Calculated properties

Calculations on Li12Na2KCsSi4O16 [I4/m] with r2SCAN (remark: without LO-TO splitting) yield a top zone-centre optical mode of 946 cm^-1. With HSE06 + spin-orbit coupling, we obtain for tungsten molybdenum selenide (WMoSe4) [Cmm2] an intrinsic carrier concentration ni at T = 900 K of 2.1e+16 per cm³. Calculations on valence-band holes in CaNb2O11P2 [C2/c] with HSE06 + spin-orbit coupling yield a Seebeck coefficient at 900 K and a carrier concentration of 1e+18 cm⁻³ of 804 μV K⁻¹, a Seebeck coefficient at 900 K and a carrier concentration of 1e+19 cm⁻³ of 606 μV K⁻¹, a Seebeck coefficient at 900 K and a carrier concentration of 1e+20 cm⁻³ of 408 μV K⁻¹ and a Seebeck coefficient at 900 K and a carrier concentration of 1e+21 cm⁻³ of 218 μV K⁻¹. Calculations on kesterite Cu2ZnGeS4 [I-4] with r2SCAN yield a Ge–S nearest-neighbor distance of 2.26 angstrom, a Cu–S nearest-neighbor distance of 2.28 angstrom and a Zn–S nearest-neighbor distance of 2.33 angstrom. With r²SCAN+rVV10, we obtain for calcium yttrium sulfide (CaY2S4) [Fd-3m] (at T = 300 K) a phonon frequency at which cumulative κ_lat reaches 50% of the total of 42 cm^-1 and a phonon frequency at which cumulative κ_lat reaches 90% of the total of 122 cm^-1. With r²SCAN+rVV10, we obtain for W3Se4S2 [P-6m2] a W–S nearest-neighbor distance of 2.43 angstrom and a W–Se nearest-neighbor distance of 2.52 angstrom. Calculations on TbNiSO7H3 [P212121] with r²SCAN+U and HSE06 yield an elastic tensor component C11 of 126 GPa, an elastic tensor component C12 of 39.3 GPa, an elastic tensor component C13 of 20.4 GPa, an elastic tensor component C22 of 139 GPa, an elastic tensor component C23 of 22.6 GPa and an elastic tensor component C33 of 62.0 GPa. With r2SCAN, we obtain for SrNa4Si3O9 [R32] an atomic volume of 12.9 Å³ per atom. Calculations on the Ba 3d5/2 core level of CaAl2Si2-type BaMg2As2 [P-3m1] with HSE06 yield a binding energy below the valence band edge of 775.28 eV. Calculations on zircon-type holmium(III) arsenate (at T = 600 K) with r2SCAN yield a lattice thermal conductivity along the a axis within a single 100 nm grain of 3.8 W/mK, a lattice thermal conductivity along the b axis within a single 100 nm grain of 3.8 W/mK and a grain-interior phonon thermal conductivity parallel to c at 100 nm grain size of 4.6 W/mK. With r2SCAN, we obtain for O3-potassium chromium disulfide an atomic volume of 20.4 Å³ per atom. Experiment gives it a volume of 19.99 Å³/atom (diffraction). Calculations on magnesium zinc selenide (MgZnSe2) [Pmc21] with r2SCAN yield a Fröhlich polaron binding energy Ep (hole) of 51 meV and an electron Fröhlich polaron binding energy of 20 meV.